Computed values

- Ga2SeS (P3m1), at 4.5 GPa: PBE0 calculated Eg 2.30 eV
- MoCo3GeSi3 (#146), at 4 GPa: DFT-LDA electronic density of states near the Fermi level (within about 0.2 eV) 0.715 states/eV per atom
- HfSiC2 (P3m1): DFT (PBEsol) (remark: doubtful) one-third of the trace of the high-frequency dielectric tensor 11.71, polarization-averaged long-wavelength refractive index 3.421
- half-Heusler HfNiSi, (001) biaxial strain, ε = -2.25%: rSCAN (remark: without LO-TO splitting) highest optical phonon frequency at Γ 340 cm^-1
- calcium metaplumbate (#221): DFT (PBEsol) calculated Eg 0.00 eV
- Li6MgF8 (#225), (110) biaxial strain, ε = -2%: PET-MAD-S 1.6 (machine-learned potential) V/N 8.7 A^3/atom
- SnMo3Se2Te6 (Imm2): rVV10 electronic density of states near the Fermi level (within about 0.4 eV) 0.338 states/eV per atom
- hexagonal Ge2Sb2Te5 (P-3m1): r2SCAN meta-GGA (remark: doubtful: the k-points may have missed a band edge, or a crossing of bands) calculated Eg 0.22 eV [expt.: optical gap = 0.5 eV (hexagonal)]
- Re3SnC (#221): r2SCAN meta-GGA ΔEf 0.53 eV per atom
- rutile manganese(II) fluoride (#136): r2SCAN+rVV10 net magnetization 0.00 μB/atom
- GeSi2N4 (#11), (001) biaxial strain, ε = -3%: PET-OMAD-S (machine-learned potential) strain-induced change in total energy 25.92 meV atom⁻¹, mean biaxial stress (tension positive) -12.90 GPa
- edgarbaileyite (Hg6Si2O7), uniaxial [100] strain of +1.6%: PBE+D3(BJ) reciprocal of the direction-averaged inverse hole effective mass 0.758 m_0, strain-induced change in total energy 1.944 meV atom⁻¹, uniaxial stress (tension positive) 2.328 GPa
- 2H-SiC (P63mc), +3.38% shear strain between [0001] and [1-100]: revPBE strain-induced change in total energy 5.674 meV atom⁻¹, shear stress 5.068 GPa
- ordered MoS1.5Te0.5 (#156), uniaxial [0001] strain of -1.5%: B3LYP calculated Eg 1.00 eV
- InGa2AlO6 (#146), (0001) biaxial strain, ε = +1.5%: DFT (PBE) electron band mass 0.22 m_0
- BiFe2AlO6 (R3), +3.6% shear strain between [1-100] and [0001]: mBJ largest on-site spin moment 4.038 μB
- moschelite (mercurous iodide), at 3 GPa: GLLB-SC reciprocal of the direction-averaged inverse hole effective mass 0.376 m_0
- MgPbSSe (#156): WC reciprocal of the direction-averaged inverse hole effective mass 0.590 m_0
- Hf3SnO8 (P-4m2), at 2 GPa: r2SCAN meta-GGA (remark: doubtful) reciprocal of the direction-averaged inverse hole effective mass 1.693 m_0
- Ni3Sn4 (#12), (100) biaxial strain, ε = -1%: DFT-LDA electronic density of states near the Fermi level (within about 0.2 eV) 0.384 states/eV per atom, strain-induced change in total energy 2.253 meV atom⁻¹, mean biaxial stress (tension positive) -2.180 GPa
- TaWSe4, isolated sheet, +2.25% in-plane biaxial strain: r2SCAN meta-GGA electronic density of states near the Fermi level (within about 0.2 eV) 0.432 states/eV per atom
- ordered Al0.75In0.25 (#139): DFT (PBEsol) total DOS at the Fermi energy 0.450 states/eV per atom, mean Fermi velocity ⟨vF⟩ 14.11 10⁵ m/s
- Ga3PAs2 (#119): DFT (PBEsol) electron band mass 0.05 m_0
- beta′-MgAg: CHGNet 0.3.0 (machine-learned potential) V/N 18.6 A^3/atom [expt.: volume = 18.16 Å³/atom (diffraction)]
- Ruddlesden-Popper strontium orthostannate (#139), (001) biaxial strain, ε = +2%: WC V/N 15.5 A^3/atom
- FeNi3Si4 (#146): SevenNet-l3i5 (machine-learned potential) (remark: without LO-TO splitting) highest optical phonon frequency at Γ 371 cm^-1
- SnGe6Pb (#6), (100) biaxial strain, ε = -2%: DFT (PBE) longest Pb–neighbour distance in the first coordination sphere 2.717 Å, ε⊥ (normal to the (100) plane) 1.114 %
- α-titanium: rev-vdW-DF2 softest optical mode frequency at q = 0 (negative if unstable) 110.2 cm^-1
- ordered Ge0.5Si0.5O2 (#65), at 2 GPa: GLLB-SC reciprocal of the direction-averaged inverse hole effective mass 1.718 m_0
- La3ScO4Cl4 (#107): DFT (PBE) V/N 19.1 A^3/atom
- RuFeCl6, isolated sheet: RPBE (remark: doubtful) net magnetization 0.47 μB/atom
- Si2CGe (Pm), +0.8% uniaxial strain along [001]: PET-OMat-S (machine-learned potential) V/N 15.7 A^3/atom